Q: What does r²SCAN+U+rVV10 give for FeTe2O5Br (P2_1/c, monoclinic)?
A: The hole mass parallel to the c-axis is 0.83 m_e.

Task: estimate the DFT-r2SCAN result for Ta4RhC2 (Cmcm, orthorhombic).
Answer: occupation n_5d per Ta atom 3.8, DOS-weighted average of E − E_F over occupied Ta 5d states -3.48 eV, occupation n_4d per Rh atom 8.2, DOS-weighted average of E − E_F over occupied Rh 4d states -3.53 eV, occupation n_2p per C atom 3.3 and DOS-weighted average of E − E_F over occupied C 2p states -4.85 eV

Task: estimate the DFT-r2SCAN result for Cr3GeC (Cmcm, orthorhombic).
Answer: relative change in magnetic moment per unit volumetric strain, (dM/M)/(dV/V) 1.79 and B 140 GPa

Task: estimate the DFT-r2SCAN result for TiPtP (P-62m, hexagonal).
Answer: E_f -1.01 eV atom⁻¹

Task: estimate the DFT-r2SCAN result for Fr2Au2Tl (C2/c, monoclinic).
Answer: plasma frequency 1.69 eV, Fermi-surface rms average of v_F 3.62 ×10⁵ m/s, product of resistivity and mean free path 66.3 ×10⁻¹⁶ Ω m², smallest intraband plasma frequency 1.52 eV, highest plasma frequency ω_p in any direction 1.94 eV and product of resistivity and electron mean free path along the most favourable axis 50.6 ×10⁻¹⁶ Ω m²

Q: What does r²SCAN+rVV10 give for KSrCuBr4 (P21/m)?
A: The magnitude of the Sr quadrupole coupling constant is 33.2 MHz, the highest nuclear quadrupole resonance frequency of strontium is 5.37 MHz, the zz component of the Cu electric-field-gradient tensor in its principal axis system is -0.56 ×10²¹ V/m², the Cu-site field-gradient asymmetry parameter is 0.05, the magnitude of the Cu quadrupole coupling constant is 2.97 MHz and the highest nuclear quadrupole resonance frequency of copper is 1.48 MHz.

Task: estimate the r²SCAN+U result for SrFe(SeO4)2 (P-1, triclinic).
Answer: average spin moment per Fe atom including induced moments 4 Bohr magnetons

Task: estimate the DFT-r2SCAN result for germanium dioxide (GeO2) (C2/c, monoclinic).
Answer: V/N 13.1 Å^3/atom
In the lab, GeO2 (P42/mnm) shows a volume of 9.22 Å³/atom (diffraction).

Task: estimate the DFT-r2SCAN result for scheelite-type sodium periodate.
Answer: electron effective mass for density of states calculations 0.57 m_e, conduction band effective density of states N_c at room temperature 1.1e+19 cm^-3, spacing of the two lowest CBs 1.72 eV, valence-band hole effective mass 8.8 m_e, density of states effective mass of holes 22 m_e and valence band effective density of states N_v at room temperature 2.6e+21 cm^-3

Q: What does DFT-r2SCAN give for LaAgAl4 (C2/m)?
A: The zz component of the La electric-field-gradient tensor in its principal axis system is -3.51 ×10²¹ V/m², the La-site field-gradient asymmetry parameter is 0.78, the magnitude of the La quadrupole coupling constant is 17.5 MHz, the highest nuclear quadrupole resonance frequency of lanthanum is 3.50 MHz, the zz component of the Ag electric-field-gradient tensor in its principal axis system is 3.32 ×10²¹ V/m² and the Ag-site field-gradient asymmetry parameter is 0.56.

Q: What does DFT-r2SCAN give for La12In3Bi (P4/mmm)?
A: The compression modulus is 36 GPa.

Task: estimate the r²SCAN+rVV10 result for K2SrPbBr6 (P2_1/c, monoclinic).
Answer: occupation n_3p per K atom 6.0, mean energy of the filled potassium 3p states measured from the valence band edge -12.08 eV, occupation n_6s per Pb atom 2.0, mean energy of the filled lead 6s states measured from the valence band edge -6.07 eV, occupation n_6p per Pb atom 1.4 and occupation n_4p per Br atom 5.7

Task: estimate the DFT-r2SCAN result for SrCaMgGa (F-43m, cubic).
Answer: plasma frequency 4.39 eV, Fermi-surface rms average of v_F 6.25 ×10⁵ m/s and product of resistivity and mean free path 16.5 ×10⁻¹⁶ Ω m²

Task: estimate the DFT-r2SCAN result for La2IrAl3 (R-3m, rhombohedral).
Answer: CIELAB lightness L* 81, CIELAB a* (+ red, − green) 0.00, CIELAB yellow-blue coordinate b* 5 and colour coordinate C* (CIELAB) 5

Q: What does r²SCAN+U give for Rb2Pu3AsO12 (P-1)?
A: The average QTAIM charge of Rb is 0.92 e, the average QTAIM charge of Pu is 2.68 e, the average QTAIM charge of As is 2.90 e and the average QTAIM charge of O is -1.07 e.

Task: estimate the DFT-r2SCAN result for La3IrIn5 (P-62m, hexagonal).
Answer: C_abs/V of a small sphere in water (400–700 nm) 14 μm²/μm³ and C_abs/V of a small sphere in water (700–1350 nm) 4.4 μm²/μm³

Task: estimate the DFT-r2SCAN result for Ge2Nb2O7 (P2_1, monoclinic).
Answer: electronic band gap at the r2SCAN level without SOC 2.05 eV

Task: estimate the DFT-HSE06 result for CaPt3Ge2 (P6/mmm, hexagonal).
Answer: calculated E_g 0.00 eV

Task: estimate the r²SCAN+rVV10 result for PbIn2Br8 (C2/c, monoclinic).
Answer: energy above the convex hull 64 meV atom⁻¹, cohesive energy (E_coh) 2.80 eV atom⁻¹, calculated density 4.73 g/cm^3 and SOC-corrected formation energy -0.928 eV atom⁻¹

Task: estimate the DFT-r2SCAN result for CeDyS3 (Pnma).
Answer: E_f -2.42 eV atom⁻¹

Q: What does DFT-r2SCAN give for Hf2Ag3In2 (C2/m)?
A: The free-carrier plasma energy without interband screening is 3.58 eV, the minimum unscreened plasma energy over polarizations is 3.23 eV, the lowest bulk plasmon energy is 12.11 eV, the localized surface plasmon resonance quality factor −ε_1/ε_2 at 633 nm is 0.03, the solar energy absorption of an opaque layer is 41 % and the luminous transmittance T_lum for a 10 nm thin film is 21 %.

Task: estimate the DFT-r2SCAN result for IrAl4Ge (I4_1/amd, tetragonal).
Answer: real part of the relative permittivity at 633 nm 11 and dielectric loss factor ε″ at 633 nm wavelength 13

Task: estimate the r²SCAN+rVV10 shifted to the HSE06 gap result for CsAgZnSe2 (Cmme, orthorhombic).
Answer: threshold energy for direct absorption of 1 per micrometer 3.30 eV, calculated absorption onset energy minus bandgap 0.46 eV, threshold energy for direct absorption of 10 per micrometer 3.55 eV, direct absorption coefficient at 589 nm 0.00 per μm and ideal solar cell efficiency for a 0.5 μm thick absorber with direct absorption only 2.3 %

Q: What does DFT-r2SCAN give for apatite-type Sr5(PO4)3Br?
A: The occupation n_3p per P atom is 1.0, the mean energy of the filled phosphorus 3p states measured from the valence band edge is -4.64 eV, the occupation n_2p per O atom is 5.1, the mean energy of the filled oxygen 2p states measured from the valence band edge is -2.33 eV, the occupation n_4p per Br atom is 5.7 and the mean energy of the filled bromine 4p states measured from the valence band edge is -1.44 eV.